Crystal & Symmetry & System & experimental value & Theory & V/N [Å3/atom] \\
\hline
ordered Ge0.5Si0.5O2 & Cc, No. 9 & - & - & revTPSS & 15.6 \\
PbSc2TiO6 & R32, No. 155 & - & - & r²SCAN & 12.8 \\
Sr2InTaO6 & Fm-3m, No. 225 & - & volume 13.84 Å³/atom (diffraction) & AM05 & 13.7 \\
CoPt & Pm-3m & - & CoPt (P4/mmm): volume 13.34 Å³/atom (diffraction) & AM05 & 13.0 \\
RhPtP2F2 & P3m1, No. 156 & under 1.5 GPa & - & rev-vdW-DF2 & 15.6 \\
ordered BaZr0.5Ti0.5O3 & P4/mmm, No. 123 & uniaxially strained by -1.2% along [100] & - & LDA & 13.3 \\
spinel CdIn2O4 & Fd-3m & +1.6% biaxial strain in the (001) plane & unstrained CdIn2O4 (Fd-3m): volume 13.75 Å³/atom (diffraction) & SevenNet-l3i5 (machine-learned potential) & 14.6 \\
Cr2AlBi & P2_1, No. 4 & biaxial ε∥ = +2%, (001) plane & - & LDA & 15.7 \\
ZrNbN2 & P4/mmm, No. 123 & uniaxially strained by +0.75% along [100] & - & GGA-PBE & 11.5 \\
InAlO3 & R32, No. 155 & biaxial ε∥ = +1%, (10-10) plane & - & GGA-PBEsol & 10.7 \\
C11b NbSi2 & I4/mmm & +0.5% biaxial strain in the (001) plane & unstrained NbSi2 (P6222): volume 14.60 Å³/atom (diffraction) & LDA & 14.4 \\
LaSnScTiO6 & F-43m, No. 216 & - & - & SevenNet-0 (machine-learned potential) & 12.9 \\
MgAuF3 & Pm-3m, No. 221 & - & - & r²SCAN & 12.1 \\
NaInSTe & Pmm2, No. 25 & - & - & PET-OMAD-S (machine-learned potential) & 24.1 \\
ordered In0.4Ga0.4Al0.2As & F222, No. 22 & ordering with Imm2 symmetry, 0% of pairs unlike & - & MACE-MPA-0 (machine-learned potential) & 25.9 \\
ordered Ba0.5Ca0.5Hf0.5Zr0.5O3 & Pmmm, No. 47 & under 9 GPa & - & PET-MAD-S 1.6 (machine-learned potential) & 13.5 \\
ordered Hf0.2Zr0.4Ti0.4N & C2/m, No. 12 & - & - & SevenNet-0 (machine-learned potential) & 11.2 \\
MgZn3O4 & R3m & -0.5% biaxial strain in the (10-10) plane & - & PET-OMAD-S (machine-learned potential) & 11.8 \\
CdZnNb2S7 & C2, No. 5 & biaxial ε∥ = -0.75%, (001) plane & - & PET-OMat-S+D3(BJ) (machine-learned potential) & 23.4 \\
BiSb & Fm-3m, No. 225 & - & - & PBE+D4 & 31.2 \\
Ti5Ga4 & P6_3/mcm, No. 193 & biaxial ε∥ = -2.4%, (0001) plane & unstrained Ti5Ga4 (P63/mcm): volume 16.21 Å³/atom (diffraction) & PET-MAD-S 1.6 (machine-learned potential) & 15.3 \\
InGa2N3 & P6_3mc, No. 186 & uniaxially strained by +1% along [11-20] & - & r²SCAN & 12.9 \\
Na2Ga & I4/mcm & - & - & GGA-PBE & 27.8 \\
InGa2P3 & P3m1, No. 156 & - & - & PET-MAD-S 1.6+D3(BJ) (machine-learned potential) & 21.7 \\